First-principles data

r2SCAN meta-GGA predicts that SiGe in P21 has a Hill shear modulus of 62.38 GPa, a Hill Young's modulus EH of 146.2 GPa, a Poisson's ratio (Hill) of 0.172, an empirical Vickers hardness estimate of 9.419 GPa and a longitudinal sound speed in the polycrystalline material of 6.061 km/s.

r2SCAN+D3(BJ) predicts that antimony sulfide bromide in Pnma, no. 62 (using the SbSI cell parameters) (remark: doubtful) has a directional harmonic mean hole mass ⟨1/mh*⟩⁻¹ of 1.067 m₀.

AM05 predicts that the thallium gold sulfide TlAuS2 in P63/mmc, no. 194 (remark: doubtful: it includes the strain energy of another functional's geometry) has a heat of formation of 0.03 eV/atom.

DFT (PBE) gives CuGaHfTiO6 in R3, no. 146 (remark: doubtful) an average electron effective mass of 2.70 m₀.

PET-OMat-S (machine-learned potential) gives intermetallic MnCoGa2 in P4/mmm, no. 123 a cell volume per atom of 12.7 Å³/atom. Experimentally, MnCoGa2 (Fm-3m) has a volume of 12.47 Å³/atom (diffraction).

DFT (PBE) gives magnesium hafnate in R3m, no. 160 a calculated density of 5.893 g/cm³, an average distance from each atom to its closest neighbor of 1.998 angstrom, a cell parameter a of 5.726 angstrom and a lattice parameter c of 7.467 angstrom.

SevenNet-l3i5 (machine-learned potential) predicts that dialuminum trisulfide in R-3c, no. 167 (biaxial ε∥ = +3%, (0001) plane) has a cell volume per atom of 18.3 Å³/atom.

DFT (PBEsol) predicts that 3R-MoS2 in R3m (-0.5% biaxial strain in the (0001) plane) has a directional harmonic mean hole mass ⟨1/mh*⟩⁻¹ of 0.674 m₀. Experiment gives unstrained MoS2 (2H, P63/mmc) a hole mass of 0.8 m_e (in the basal plane, 20 K, ARPES).

r2SCAN meta-GGA predicts that Cs2Cu3FeO4 in Ibam has a net magnetization of 0.50 μB/atom.

DFT (PBE) predicts that the yttrium indium nitride YIn2N3 in P-3m1, no. 164 has a lowest zone-center optical phonon frequency (negative if imaginary) of 93.24 cm-1.

DFT (PBE) predicts that the manganese iridium cobalt silicide Mn4IrCo6Si6 in Im-3m, no. 229 has a net magnetization of 0.77 μB/atom.

PBE+U predicts that the barium titanium tin oxide BaTi2SnO6 in Fm-3m, no. 225 (remark: doubtful) has an average electron effective mass of 0.72 m₀.

GW (G0W0 from LDA) predicts that rutile magnesium difluoride (biaxial ε∥ = -2.4%, (001) plane) has a calculated smallest valence-to-conduction band gap at the same k-point of 11.95 eV. In the lab, unstrained MgF2 (P42/mnm) shows a band gap of 12.0 eV.

DFT-LDA gives MoReP2Cl2 in P-6m2, no. 187 (pressurized to 4 GPa) an electronic density of states near the Fermi level (within about 0.2 eV) of 0.781 states/eV per atom.

DFT-LDA predicts that zinc-blende boron monophosphide in F-43m, no. 216 (biaxial ε∥ = -2.4%, (110) plane) has a cell volume per atom of 10.9 Å³/atom. As measured, unstrained BP (F-43m) has a volume of 11.77 Å³/atom (diffraction).

r2SCAN meta-GGA gives dilithium carbonate in C2/m, no. 12 (remark: doubtful) a directional harmonic mean hole mass ⟨1/mh*⟩⁻¹ of 2.615 m₀.

rev-vdW-DF2 gives L12 Pd3Pt in Pm-3m an electronic density of states near the Fermi level (within about 0.2 eV) of 1.877 states/eV per atom, a Hill shear modulus of 50.95 GPa, a Hill Young's modulus EH of 141.3 GPa, an elastic constant C11 of 244.8 GPa, an elastic constant C12 of 188.4 GPa and an elastic constant C44 of 75.63 GPa.

DFT (PBEsol) predicts that ordered NiGe0.25Si0.75 in R3, no. 146 (under biaxial strain of +1% in the (0001) plane, other dimensions fixed) has an average distance from each atom to its closest neighbor of 2.372 angstrom, a shortest Ni–neighbor distance in the first coordination shell of 2.357 angstrom and a first-shell Ni bond distance (max.) of 2.862 angstrom.

DFT (PBEsol) predicts that intermetallic Ca3Ga in Fm-3m, no. 225 (pressurized to 6 GPa) has a cell volume per atom of 24.6 Å³/atom.

GFN1-xTB (tight binding) predicts that Al6P3As2Sb in P3m1, no. 156 has a cell volume per atom of 22.0 Å³/atom.

DFT (PBE) predicts that the scandium aluminum phosphide ScAlP2 in P3m1, no. 156 has a directional harmonic mean hole mass ⟨1/mh*⟩⁻¹ of 2.366 m₀.

r2SCAN meta-GGA gives the tungsten vanadium sulfide WVS4 in P-6m2, no. 187 a calculated energy band gap of 0.00 eV.

DFT-LDA predicts that an atomically thin sheet of ordered Sb2Se1.5Te1.25S0.25 (biaxial in-plane strain ε = +1%) has a calculated smallest valence-to-conduction band gap at the same k-point of 0.626 eV.

HSE06@PBE gives AlBN2 in R3m, no. 160 (under biaxial strain of +2% in the (0001) plane, other dimensions fixed) a calculated energy band gap of 4.56 eV.

r2SCAN+rVV10 gives an atomically thin sheet of GeSc2S2Te2 (remark: doubtful) a work function Φ of 5.44 eV.

DFT (PBE) predicts that the cadmium copper oxide CdCu5O6 in P3m1, no. 156 has an electronic density of states near the Fermi level (within about 0.4 eV) of 0.981 states/eV per atom, a spin polarisation in the vicinity of the Fermi level of -15.70 % and a highest spin magnetic moment among all atomic sites of 0.371 Bohr magnetons.

RPBE gives intermetallic MnPd in P-6m2, no. 187 (remark: not the ground state; doubtful) an average electron speed at the Fermi level of 5.733 10⁵ m/s.

PW91 gives CuZnS2 in C2/m (remark: without LO-TO splitting) an ω_max(Γ) of 326 cm-1.

PET-OMat-S (machine-learned potential) gives intermetallic LiMgPdAu in F-43m, no. 216 a lowest zone-center optical phonon frequency (negative if imaginary) of 122.1 cm-1.

PET-MAD-S 1.6 (machine-learned potential) predicts that ZrSiC2 in P63mc has a cell volume per atom of 13.5 Å³/atom.

DFT (PBE) predicts that the titanium palladium silicide TiPdSi2 in P21/m, no. 11 has an electronic density of states near the Fermi level (within about 0.2 eV) of 0.330 states/eV per atom.

DFT-LDA gives the yttrium scandium indium nitride Y3Sc2InN6 in Cm, no. 8 (remark: doubtful: it includes the strain energy of another functional's geometry) a heat of formation of -1.83 eV/atom.